Computed values

Calculations on In3PSb2 (space group P3m1) with WC yield a DOS within ~0.2 eV of EF of 0.057 states/eV per atom.
With DFT-PBE, we obtain for VMoTe₄ (space group P6̄m2) a DOS within ~0.2 eV of EF of 0.198 states/eV per atom, an electron spin polarization in an energy window around EF of -32.28 % and a largest local spin magnetic moment μ_spin of 1.279 Bohr magnetons.
With DFT-PBE, we obtain for CoNi2CuAl4 (space group Pmmm) a DOS within ~0.2 eV of EF of 0.488 states/eV per atom.
With DFT-PBE, we obtain for Bi2RuFeO6 (space group R3) (+2.4% biaxial strain in the (0001) plane, other dimensions held) (remark: not the ground state) a DOS within ~0.2 eV of EF of 0.727 states/eV per atom, a largest local spin magnetic moment μ_spin of 3.452 Bohr magnetons, a strain energy of 14.27 meV per atom and a mean in-plane normal stress in the tension-positive convention of 6.634 GPa.
Calculations on ZnGeSi2P4 (space group I-4) with DFT-PBE yield a DOS within ~0.2 eV of EF of 0.243 states/eV per atom.
With rSCAN, we obtain for Ag₃Sb (space group Pm3̄m) a DOS within ~0.2 eV of EF of 0.276 states/eV per atom and a mean Fermi speed of 11.06 10⁵ m/s.
With vdW-DF-C09, we obtain for CoAgSi₂ (space group Pmn2₁) (pressure: 6 GPa) a DOS within ~0.2 eV of EF of 0.400 states/eV per atom.
With DFT-PBEsol, we obtain for PdPtSi₂ (space group P2₁/m) a DOS within ~0.2 eV of EF of 0.266 states/eV per atom.
Calculations on HfTa₂C₃ (space group I4/mmm) (ε_[100] = +1.6%, uniaxial) with DFT-PBEsol yield a DOS within ~0.2 eV of EF of 0.289 states/eV per atom, a strain energy of 4.130 meV per atom and a uniaxial stress σ (positive in tension) of 7.277 GPa.
Calculations on TaMoS4 (space group P-6m2) with LDA+SOC yield a DOS within ~0.2 eV of EF of 0.377 states/eV per atom.
Calculations on SrNaIn₂ (space group Fm3̄m) (ε_[110] = -2.4%, uniaxial) with WC yield a DOS within ~0.2 eV of EF of 0.516 states/eV per atom and a mean Fermi speed of 7.727 10⁵ m/s.
With DFT-PBEsol, we obtain for Cs3Rb (space group Fm-3m) (+1% biaxial strain in the (111) plane) a DOS within ~0.2 eV of EF of 1.074 states/eV per atom, a mean Fermi speed of 4.486 10⁵ m/s, a strain energy of 0.341 meV per atom and a mean in-plane normal stress in the tension-positive convention of 0.051 GPa.
With DFT-PBEsol, we obtain for HfTaC2 (space group P4/mmm) a DOS within ~0.2 eV of EF of 0.268 states/eV per atom, a mean Fermi speed of 7.915 10⁵ m/s, a Voigt–Reuss–Hill shear modulus of 222.7 GPa, an isotropic Young's modulus in the Voigt–Reuss–Hill (VRH) scheme of 535.9 GPa, an elastic stiffness c11 of 578.6 GPa and an elastic stiffness c12 of 200.9 GPa. Experiment gives HfTaC2 (alloy, Fm-3m) a Young's modulus of 549 GPa (95.7% dense).
Calculations on Cr3Si-type Nb₃Si (with the lattice vectors of Nb₃Ge) with DFT-PBE yield a DOS within ~0.2 eV of EF of 1.337 states/eV per atom.
Calculations on AgTl (space group P4/mmm) with DFT (LDA) yield a DOS within ~0.2 eV of EF of 0.343 states/eV per atom, a Voigt–Reuss–Hill shear modulus of 4.16 GPa, an isotropic Young's modulus in the Voigt–Reuss–Hill (VRH) scheme of 12.24 GPa, an elastic stiffness c11 of 74.58 GPa, an elastic stiffness c12 of 64.99 GPa and an elastic stiffness c13 of 71.89 GPa.
Calculations on Li4CuAsF3 (space group P6/mmm) (+2.25% uniaxial strain along [0001], other dimensions held) with DFT (LDA) yield a DOS within ~0.2 eV of EF of 0.453 states/eV per atom.
Calculations on Ag₂PbSnS₄ (space group C2/m) (uniaxial [100] strain of +1.6%, laterally clamped) with PBE+D3 yield a DOS within ~0.2 eV of EF of 0.221 states/eV per atom.
Calculations on ZrMoS₄ (space group P6̄m2) with vdW-DF (remark: doubtful) yield a DOS within ~0.2 eV of EF of 0.126 states/eV per atom.
With DFT-PBEsol, we obtain for In2CTe (space group R-3m) (at 1.5 GPa) a DOS within ~0.2 eV of EF of 0.339 states/eV per atom and a mean Fermi speed of 8.026 10⁵ m/s.
Calculations on TiMoS₄ (space group Cm) with r2SCAN+rVV10 yield a DOS within ~0.2 eV of EF of 0.549 states/eV per atom.
With DFT-PBE, we obtain for CaLaTi₂O₆ (space group Fm3̄m) (pressure: 4.5 GPa) a DOS within ~0.2 eV of EF of 0.256 states/eV per atom.
Calculations on a two-dimensional (2D) nanosheet of VTaAs₂Br₂ (biaxially strained in plane by -1%) with DFT-PBEsol yield a DOS within ~0.2 eV of EF of 0.738 states/eV per atom, an electron spin polarization in an energy window around EF of -30.07 %, a largest local spin magnetic moment μ_spin of 0.754 Bohr magnetons, a strain energy of 2.365 meV per atom and a mean in-plane 2D stress (positive = tensile) of -1.012 N/m.
Calculations on Ba₂RuNbO₆ (space group Pmmm) with DFT-PBEsol (remark: doubtful) yield a DOS within ~0.2 eV of EF of 0.328 states/eV per atom, an electron spin polarization in an energy window around EF of -18.43 % and a largest local spin magnetic moment μ_spin of 0.704 Bohr magnetons.
Calculations on ZrN (space group P6₃/mmc) (with the lattice vectors of NbN) with DFT (LDA) yield a DOS within ~0.2 eV of EF of 0.311 states/eV per atom and a mean Fermi speed of 5.114 10⁵ m/s.
With optB86b-vdW, we obtain for Ta₂NbSi₆ (space group C222) a DOS within ~0.2 eV of EF of 0.371 states/eV per atom.
With TPSS, we obtain for Pt₃PdGeSi₃ (space group Pm) (-1.5% biaxial strain in (100), no Poisson relaxation) a DOS within ~0.2 eV of EF of 0.242 states/eV per atom.
With DFT-PBEsol, we obtain for RhPtCu6 (space group P-6m2) (-2% biaxial strain in the (10-10) plane) a DOS within ~0.2 eV of EF of 0.555 states/eV per atom.
With DFT-PBEsol, we obtain for TaW (space group Cmmm) (biaxially strained by -1.2% in the (001) plane) a DOS within ~0.2 eV of EF of 0.695 states/eV per atom, a mean Fermi speed of 6.787 10⁵ m/s, a strain energy of 4.864 meV per atom and a mean in-plane normal stress in the tension-positive convention of -4.141 GPa.
With DFT-PBE, we obtain for NbW3TiN5 (space group P3m1) (on the lattice of NbW3CrN5) a DOS within ~0.2 eV of EF of 0.458 states/eV per atom.
With PBE+D3, we obtain for Cd₄Sn₃Pb (space group I4̄2m) a DOS within ~0.2 eV of EF of 0.563 states/eV per atom.
With LDA+SOC, we obtain for a two-dimensional (2D) nanosheet of TiCl₂ a DOS within ~0.2 eV of EF of 0.708 states/eV per atom.
With DFT-PBE, we obtain for Nd₂CoO₄ (space group I4/mmm) (remark: doubtful) a DOS within ~0.2 eV of EF of 0.770 states/eV per atom and an electron spin polarization in an energy window around EF of 3.54 %.